hexagonal CsVCl<sub>3</sub> was studied in HISS (remark: not the ground state), where its calculated band gap equals 4.51 eV.
When GaTaO4 (P2/c) is measured, the band gap is 4.61 eV (powder, diffuse reflectance). Within hybrid DFT (HSE06), GaTaO<sub>4</sub> (gallium tantalum oxide) (Pbcn) is found to have a calculated band gap of 4.67 eV.
The (0001) face of Ti-Mo compound Ti<sub>3</sub>Mo<sub>2</sub> (R-3m) (9.1 Å film) was studied in N12, where its calculated band gap equals 0.00 eV.
the Cr-Al compound CrAl (Imma) was studied in hybrid DFT (HSE06), where its calculated band gap equals 0.00 eV.
The (100) face of Mg<sub>2</sub>ZnN<sub>2</sub> (magnesium zinc nitride) (I4/mmm) (9.4 Å film) was studied in DFT (LDA), where its calculated band gap equals 0.00 eV.
Within HISS, the (001) surface of Zr6NbRh5 (Immm) (13.7 Å film) is found to have a calculated band gap of 0.00 eV.
Sr<sub>2</sub>NH(10-10) (R-3m) (6.5 Å film) was studied in TASK, where its calculated band gap equals 0.00 eV.
Within HSE06+D3(BJ), InAlSe<sub>3</sub> (indium aluminum selenide) (R3m) is found to have a calculated band gap of 1.56 eV.